Calculated properties

Ta3AlC2 [P6_3/mmc] by PBE → V/N 13.4 Å³ per atom [expt.: volume = 13.18 Å³/atom (293 K, diffraction)]